Computed values

Task: estimate the r2SCAN result for Li<sub>3</sub>Th<sub>2</sub>AgSi<sub>4</sub> (space group C222).
Answer: volume 19 Å³/atom

Task: estimate the r2SCAN result for Th4Si3Te2 (space group P-3m1).
Answer: volume 27 Å³/atom

Q: What does r²SCAN+rVV10 give for Rb<sub>2</sub>PdAs<sub>2</sub> (space group Cmcm)?
A: The volume is 30 Å³/atom.

Q: What does r2SCAN give for Rb3ZrF7 (space group P4/mbm)?
A: The volume is 19 Å³/atom.

Task: estimate the r2SCAN result for CaBe<sub>2</sub>Si<sub>2</sub> (space group I4/mmm).
Answer: volume 15 Å³/atom

In the lab, Pt2Si (I4/mmm) shows a volume of 15.49 Å³/atom (diffraction).
Q: What does PBEsol give for α-Pt<sub>2</sub>Si?
A: The volume is 15 Å³/atom.

Q: What does LDA give for chalcopyrite CdSnP<sub>2</sub> (space group I-42d)?
A: The volume is 24 Å³/atom.

Task: estimate the r2SCAN result for Ni5Be3Si4 (space group R3m).
Answer: volume 11 Å³/atom

Task: estimate the rev-vdW-DF2 result for Ta<sub>2</sub>WTe<sub>6</sub> (space group P3m1).
Answer: volume 26 Å³/atom

Q: What does r2SCAN give for LiMgCuBe<sub>3</sub> (space group R3m)?
A: The volume is 12 Å³/atom.

Task: estimate the r²SCAN+rVV10 result for NiP<sub>2</sub>S<sub>6</sub> (space group P2).
Answer: volume 22 Å³/atom

Q: What does r²SCAN+rVV10 give for Cs<sub>2</sub>PtAt<sub>6</sub> (space group I4/mmm)?
A: The volume is 43 Å³/atom.

Q: What does r2SCAN give for NaLiPdS<sub>2</sub> (space group Imm2)?
A: The volume is 20 Å³/atom.

Q: What does r2SCAN give for SrMg<sub>2</sub>Pt<sub>2</sub> (space group I4/mmm)?
A: The volume is 22 Å³/atom.

Task: estimate the PBE result for Th<sub>2</sub>Pd<sub>2</sub>Se (space group I4/mmm).
Answer: volume 23 Å³/atom

Task: estimate the r²SCAN+rVV10 result for TlSbP<sub>2</sub>S<sub>6</sub> (space group P2<sub>1</sub>).
Answer: volume 24 Å³/atom

Task: estimate the PBEsol result for NaMo<sub>2</sub>S<sub>4</sub> (space group R-3m).
Answer: volume 17 Å³/atom

Task: estimate the r2SCAN result for Zr<sub>3</sub>Cd (space group Pm-3m).
Answer: volume 22 Å³/atom

Task: estimate the r²SCAN+rVV10 result for PdSiAs (space group P2<sub>1</sub>3).
Answer: volume 17 Å³/atom

In experiments on Zn2GeO4 (R-3), the volume is 13.41 Å³/atom (diffraction).
Q: What does r2SCAN give for Zn<sub>2</sub>GeO<sub>4</sub> (space group Pbam)?
A: The volume is 10 Å³/atom.

In experiments on GeS2 (I-42d), the volume is 22.88 Å³/atom (diffraction).
Q: What does r2SCAN give for GeS<sub>2</sub> (space group Pbam)?
A: The volume is 25 Å³/atom.

Experimentally, MgIn2S4 (Fd-3m) has a volume of 21.80 Å³/atom (diffraction).
Task: estimate the r2SCAN result for MgIn<sub>2</sub>S<sub>4</sub> (space group P-3m1).
Answer: volume 24 Å³/atom

Q: What does r2SCAN give for LuZrTc<sub>4</sub> (space group F-43m)?
A: The volume is 17 Å³/atom.

Task: estimate the r2SCAN result for LiCa<sub>2</sub>YO<sub>4</sub> (space group Fmm2).
Answer: volume 13 Å³/atom

In the lab, SbOF (Pnma) shows a volume of 16.62 Å³/atom (diffraction).
Q: What does r²SCAN+D4 give for SbOF (space group P21/m)?
A: The volume is 17 Å³/atom.

Task: estimate the r2SCAN result for B<sub>3</sub>AsP<sub>2</sub> (space group R3m).
Answer: volume 12 Å³/atom

Q: What does r2SCAN give for ScNiSi2 (space group Cmcm)?
A: The volume is 15 Å³/atom.

Task: estimate the r²SCAN+D4 result for Li<sub>3</sub>Ge<sub>4</sub>Br<sub>11</sub> (space group C2).
Answer: volume 28 Å³/atom

Experimentally, CdSiO3 (P21/c) has a volume of 12.62 Å³/atom (293 K, diffraction).
Task: estimate the HSE06 result for CdSiO<sub>3</sub> (space group R-3c).
Answer: volume 9 Å³/atom

When Tl3SbS4 (P1) is measured, the volume is 27.74 Å³/atom (diffraction).
Task: estimate the r²SCAN+rVV10 result for Tl<sub>3</sub>SbS<sub>4</sub> (space group P-1).
Answer: volume 28 Å³/atom

Q: What does r2SCAN give for KNaMg<sub>2</sub>F<sub>6</sub> (space group I4mm)?
A: The volume is 12 Å³/atom.

As measured, ZrNCl (R-3m) has a volume of 17.29 Å³/atom (diffraction).
Task: estimate the HSE06+D3 result for ZrNCl (space group R-3m).
Answer: volume 17 Å³/atom